Computed values

With PBE, we obtain for CuAu-type IrNb a V/N of 16.1 A^3/atom. When it is measured, the volume is 15.68 Å³/atom (diffraction).

Calculations on MnFeNi₆ (#123) ((001) in-plane biaxial strain of +0.75%) with MEAM (force field) yield a ΔE vs. the undeformed cell of 0.946 meV atom⁻¹ and an average in-plane stress (tensile positive) of 1.772 GPa.

Calculations on BaLaScO4 (I4mm) with PBEsol yield a formation enthalpy of -3.30 eV/atom.

Calculations on SnIn₂S₂Te₂ (#119) with SCAN yield a mean density of states in a window of roughly ±0.2 eV centred on E_F of 0.239 states/eV per atom.